DFT results

| formula | space group | case | method | remark | result | lab value |
|---|---|---|---|---|---|---|
| monoclinic Ag3PS2Te2 | C2 | - | MACE-MPA-0 (machine-learned potential) | doubtful: it relaxed to a cell whose proportions differ from the given one's by over 8% | VRH shear modulus G 5.86 GPa; modulus of elasticity (Hill average) 15.88 GPa; Poisson's ratio (Voigt–Reuss–Hill average) 0.355; longitudinal sound speed in the polycrystalline material 2.214 km/s; transverse elastic wave velocity in the polycrystal 1.049 km/s; Debye temperature from elastic constants 118.2 K | - |
| trigonal IrLiTe2 | P-3m1 | - | PET-OMAD-S (machine-learned potential) | - | bulk modulus K 51 GPa | - |
| NaAg4Br5 | I4/mmm | -0.8% biaxial strain in the (001) plane | MACE-MPA-0 (machine-learned potential) | without LO-TO splitting | top zone-centre optical mode 156 1/cm | - |
| monoclinic GaSbSeTe2 | Cm | - | r²SCAN+D3(BJ) | - | volume per atom 30 Å^3/atom | - |
| monoclinic SnSrBaTe3 | C2/m | - | r²SCAN | - | direction-averaged hole mass mh (harmonic mean) 0.501 m₀; VRH shear modulus G 17.91 GPa; modulus of elasticity (Hill average) 44.67 GPa; ω_max(Γ) of the simulation cell 141.3 1/cm; mixing energy relative to Ba2SnTe3 and Sr2SnTe3 in the P-3m1 structure -0.052 meV per atom; Poisson's ratio (Voigt–Reuss–Hill average) 0.247 | - |
| LuNiSiN | P4/nmm | - | PBEsol | - | volume per atom 13 Å^3/atom | - |
| rhombohedral NaSbSe2 | R-3m | - | PBEsol | - | computed band gap 0.6 eV | NaSbSe2 (Fm-3m): band gap = 1.3 eV (298 K, approximate) |
| rhombohedral H3SBr | R3m | -1.5% uniaxial strain along [1-100] | r²SCAN+D4 | doubtful: it relaxed to a cell whose proportions differ from the given one's by over 8% | E_strain 0.243 meV per atom; uniaxial stress (tension positive) -0.337 GPa | - |
| rhombohedral Mg2STe | R3m | - | PBEsol | - | lowest q = 0 optical phonon frequency ν_opt (minus sign if imaginary) 26.16 1/cm | - |
| trigonal Ga2Rh2Ge | P-3m1 | - | r²SCAN | - | mass density 8.955 g cm⁻³; mean nearest-neighbour (NN) spacing 2.514 Å; unit-cell edge length a 4.134 Å; unit-cell edge length c 5.237 Å; average distance from the Rh site to its 11 nearest neighbors 2.663 Å | - |
| tetragonal ZnSrAsF | P4/nmm | on the lattice of BaZnAsF | LDA | doubtful | lowest q = 0 optical phonon frequency ν_opt (minus sign if imaginary) 49.28 1/cm | - |
| tetragonal CuAlCo | I4mm | - | HSE06 | - | computed band gap 0.0 eV | - |
| monoclinic BiYNa2Te4 | P2/m | - | HSE06 | - | computed band gap 1.9 eV | - |
| B4 MgO | - | - | mBEEF | - | computed band gap 4.5 eV | MgO (phase not stated): band gap = 7.8 eV (bulk value, approximate) |
| monoclinic AuPd4 | C2/m | - | HSE06 | - | volume per atom 15 Å^3/atom | - |
| orthorhombic Mo5W3 | Fmmm | - | EAM (force field) | - | volume per atom 16 Å^3/atom | - |
| Sr2ZnO3 | Immm | - | SevenNet-l3i5 (machine-learned potential) | without LO-TO splitting | top zone-centre optical mode 504 1/cm | - |
| Ce2N2Se | P-3m1 | -3% biaxial strain in the (0001) plane | r²SCAN | - | lowest q = 0 optical phonon frequency ν_opt (minus sign if imaginary) 118.5 1/cm | - |
| Bi2Sb2S3Te3 | R-3m | +6.75% shear strain between [1-100] and [0001] | r²SCAN+D3(BJ) | without LO-TO splitting | top zone-centre optical mode 249 1/cm | - |
| tetragonal GaIn3 | I4/mmm | - | PBEsol | - | volume per atom 24 Å^3/atom | - |
| tetragonal ZnPbCdMgSe4 | I-4 | -1% uniaxial strain along [110] | HSE06 | - | computed minimum direct energy gap 2.830 eV | - |
| cubic GaNiFeMn | F-43m | - | PBEsol | - | magnetization M 1.0 μB/atom | saturation moment per atom = 0.8625 μB (5 K, SQUID magnetometry) |
| WC-type RuB | - | - | WC | - | electronic density of states near the Fermi level (within about 0.2 eV) 0.280 states/eV per atom; Fermi velocity averaged over the Fermi surface 6.544 10⁵ m/s | - |
| AgNbMoAl | P4mm | - | r²SCAN | - | mass density 7.937 g cm⁻³; mean nearest-neighbour (NN) spacing 2.677 Å; unit-cell edge length a 3.350 Å; unit-cell edge length c 6.033 Å; average distance from the Ag site to its 14 nearest neighbors 3.027 Å | - |